{"formula": "SrYAl4", "sg": "F-43m", "case": "+1% biaxial strain in the (110) plane", "xc": "PET-OMAD-S (machine-learned potential)", "volume [Å3/atom]": 21.5}
{"formula": "Zn3TeN4", "sg": "I-42m, No. 121", "xc": "r²SCAN", "volume [Å3/atom]": 12.5}
{"formula": "Zn2SnTe2Se2", "sg": "P2", "case": "at 4 GPa", "xc": "N12", "volume [Å3/atom]": 26.0}
{"formula": "Pd4Cu2InSn", "sg": "Cmmm, No. 65", "xc": "GGA-PBEsol", "volume [Å3/atom]": 15.0}
{"formula": "fluorite-type nickel disilicide", "measured": "volume 13.17 Å³/atom (diffraction)", "xc": "r²SCAN+rVV10", "volume [Å3/atom]": 12.9}
{"formula": "Mo2SeTe3", "sg": "Pm", "case": "+3% uniaxial strain along [100]", "xc": "vdW-DF2", "volume [Å3/atom]": 28.7}
{"formula": "Na2YInO4", "sg": "P2/m, No. 10", "xc": "GGA-PBEsol", "volume [Å3/atom]": 13.0}
{"formula": "Fe2Ta2Te5Se", "sg": "Pm, No. 6", "xc": "HSE06+D3(BJ)", "volume [Å3/atom]": 24.1}
{"formula": "Y2AgPt5P2", "sg": "I4mm, No. 107", "xc": "r²SCAN", "volume [Å3/atom]": 17.6}
{"formula": "FrCsAt2", "sg": "P4/mmm, No. 123", "case": "(001) biaxial strain, ε = -0.8%", "xc": "r²SCAN+rVV10+SOC", "volume [Å3/atom]": 50.8}
{"formula": "V2AlC (vanadium aluminum carbide)", "sg": "R-3m, No. 166", "xc": "r²SCAN+SOC", "volume [Å3/atom]": 12.1}
{"formula": "NaLi2Fe3O6", "sg": "C2/m, No. 12", "xc": "GGA-PBEsol", "remark": "doubtful", "volume [Å3/atom]": 8.9}
{"formula": "La2GaTe", "sg": "Cmcm, No. 63", "xc": "BEEF-vdW", "volume [Å3/atom]": 31.9}
{"formula": "MnFeB2", "sg": "Amm2, No. 38", "case": "(001) biaxial strain, ε = +3%", "xc": "HISS", "volume [Å3/atom]": 9.2}
{"formula": "Ba4N3F", "sg": "Pm-3m, No. 221", "xc": "LDA", "volume [Å3/atom]": 21.1}
{"formula": "CdZnS2", "sg": "Pmn21, No. 31", "xc": "HSE", "volume [Å3/atom]": 22.5}